GW (G0W0 from r²SCAN) gives S replacing Se (S_Se) (3-fold site) in Cs2BaCd2Se4 (No. 12) (1 in 12) a computed widest gap in the density of states around EF of 2.688 eV and a computed electronic gap between occupied and empty levels of 2.688 eV. HSE predicts that a sheet of VPt3S4Se4 has a computed widest gap in the density of states around EF of 1.053 eV, a computed electronic gap between occupied and empty levels of 1.053 eV and a largest local magnetic moment (spin contribution) of 1.229 μB. DD-r²SCANH predicts that ThIn2PbTe4 (No. 10) has a computed widest gap in the density of states around EF of 0.945 eV and a computed electronic gap between occupied and empty levels of 0.945 eV. HSE predicts that a neutral Cd vacancy (next to 1 S and 3 Se) in MgCdSSe (Pm) (32-atom cell) has a computed widest gap in the density of states around EF of 2.274 eV and a computed electronic gap between occupied and empty levels of 2.274 eV. As measured, Ba2In2O5 (Ima2) has an optical gap of 2.94 eV (at an unstated temperature, by diffuse reflectance spectroscopy, on a polycrystal). HSE predicts that Pb replacing In (Pb_In) (6-fold site) in Ba2In2O5 (No. 46) (1 in 8) (remark: doubtful: the moment doesn't fit the electron count, so bands are partly filled on this k-mesh) has a computed widest gap in the density of states around EF of 0.886 eV, a computed electronic gap between occupied and empty levels of 0.000 eV, a net spin magnetisation per cell of 0.750 μB and a largest local magnetic moment (spin contribution) of 0.146 μB. GGA-PBEsol gives Cd substituting for Zn in ZnWO4 (P2/c) (1 in 4) a computed widest gap in the density of states around EF of 2.885 eV and a computed electronic gap between occupied and empty levels of 2.885 eV. HISS predicts that Ba2MgB2O6 (No. 166) has a computed widest gap in the density of states around EF of 7.647 eV and a computed electronic gap between occupied and empty levels of 7.647 eV. Experiment gives Zn2SiO4 (willemite, R-3) a band gap of 5.4 eV. HSE gives Zn2SiO4-V (No. 74) a computed widest gap in the density of states around EF of 4.159 eV and a computed electronic gap between occupied and empty levels of 4.159 eV.